DFT results

Within r²SCAN, W₂SSe₃ (space group P3m1, No. 156) (biaxial ε∥ = -3.6%, (0001) plane) is found to have a calculated E_gap of 1.05 eV.

K₃GaSe₃ (space group P2₁/c, No. 14) (biaxial ε∥ = -3%, (010) plane) was studied in MACE-MPA-0+D3(BJ) (machine-learned potential), where its V/N equals 29.3 Å3/atom.

Within MACE-MPA-0 (machine-learned potential), δ-WN (space group P6̄m2, No. 187) is found to have a V/N of 9.8 Å3/atom. Measurements on it find a volume of 10.23 Å³/atom (diffraction).

Within GGA-PBEsol, BaCaMg₄As₄ (space group P2/m, No. 10) (biaxial ε∥ = -1.6%, (001) plane) is found to have a calculated minimum direct energy gap of 1.125 eV.

Within r²SCAN, Sc₃In₃AlN₇ (space group Cm, No. 8) (biaxial ε∥ = +1%, (001) plane) is found to have a V/N of 11.7 Å3/atom.

Within GGA-PBE, GaAl₃N₄ (space group Pm, No. 6) (-3% uniaxial deformation along [100]) is found to have a calculated minimum direct energy gap of 3.355 eV. As measured, Al0.75Ga0.25N (alloy, wurtzite, P63mc) has a band gap of 5.25 eV (film, 300 K, deep-UV photoluminescence).

Within GGA-PBEsol, YSc₂InN₄ (space group P2/m, No. 10) (biaxial ε∥ = +2.4%, (001) plane) is found to have a V/N of 12.8 Å3/atom.

Within GLLB-SC, SiO2 (space group P6222) (+1.5% biaxial strain in the (10-10) plane) is found to have a calculated minimum direct energy gap of 9.678 eV. In the lab, unstrained SiO2 (P42/mnm) shows an optical gap of 8.75 eV (single crystal, 290 K, optical absorption threshold).

Within HSE06@PBE, Na₆AsPSe₈ (space group P4̄, No. 81) (biaxial ε∥ = -0.75%, (001) plane) is found to have a calculated E_gap of 1.49 eV.

Within PET-OMat-S (machine-learned potential), InGaAlP₃ (space group Imm2, No. 44) is found to have a V/N of 22.6 Å3/atom.

Within GGA-PBE, Pd₂AuIn (space group Fm3̄m, No. 225) is found to have an average DOS within approximately ±0.2 eV of the Fermi level of 0.393 states/eV per atom and an average Fermi velocity of 8.797 10⁵ m/s.

Pb₄Ge₅C (space group R3m, No. 160) was studied in GGA-PBE, where its average DOS within approximately ±0.2 eV of the Fermi level equals 0.244 states/eV per atom.

MgZnO2 (space group P3m1) (+1.2% uniaxial strain along [0001]) was studied in GGA-PBE, where its mean strain normal to the load axis equals -0.357 %.

Within GGA-PBEsol, Cr₂WMoN₄ (space group Pmm2, No. 25) (biaxial ε∥ = +0.75%, (001) plane) is found to have a magnetic moment of 0.23 Bohr magnetons per atom.

Within HSE, Janus SnSSe (space group P3m1, No. 156) is found to have a calculated minimum direct energy gap of 1.846 eV.

Within GGA-PBEsol, MgS (space group F4̄3m, No. 216) is found to have a G_VRH of 18.22 GPa, an isotropic Young's modulus in the Voigt–Reuss–Hill (VRH) scheme of 49.39 GPa, a C11 of 69.87 GPa, a C12 of 50.62 GPa and a C44 of 27.89 GPa.

Within GGA-PBE, Sn3GeSi2N8 (space group Pm) (+1.6% biaxial strain in the (010) plane) is found to have an E(ε) − E(0) of 6.988 meV atom⁻¹ and an average in-plane stress (tensile positive) of 5.086 GPa.

Ca3SiO (space group Imma) (+1% biaxial strain in the (001) plane) was studied in GGA-PBE (remark: doubtful: the gap is so narrow that the bands may be crossed or inverted), where its calculated minimum direct energy gap equals 0.138 eV. In the lab, unstrained Ca3SiO (Imma) shows a band gap of 0.87 eV (powder, diffuse reflectance).

Hf₂ZrTiN₄ (space group P2/m, No. 10) (biaxial ε∥ = -0.5%, (001) plane) was studied in GGA-PBEsol, where its maximum distance from Ti to its first-shell neighbors equals 2.204 Å and its lattice strain perpendicular to the (001) planes equals 0.428 %.

Cr2Te3 (space group P-31c) (+2% biaxial strain in the (0001) plane) was studied in GGA-PBEsol, where its lattice strain perpendicular to the (0001) planes equals -1.840 %.

Within MACE-MPA-0 (machine-learned potential), Ba₂ScGaO₄F₂ (space group I4/mmm, No. 139) (biaxial ε∥ = +1%, (110) plane) is found to have a V/N of 14.4 Å3/atom.

Pd2Ge (space group P63/mmc) was studied in LAK (remark: doubtful: it includes the strain energy of another functional's geometry), where its formation energy equals -0.29 eV per atom.

Within GW (G₀W₀@PBE), Mg3ZnO4 (space group Cmmm) (-1.6% uniaxial strain along [010]) is found to have a calculated E_gap of 5.30 eV.

Within GGA-PBE, LaBiFe₂O₆ (space group R3, No. 146) (biaxial ε∥ = -1.5%, (112̄0) plane) (remark: doubtful) is found to have an average electron effective mass of 2.40 m₀.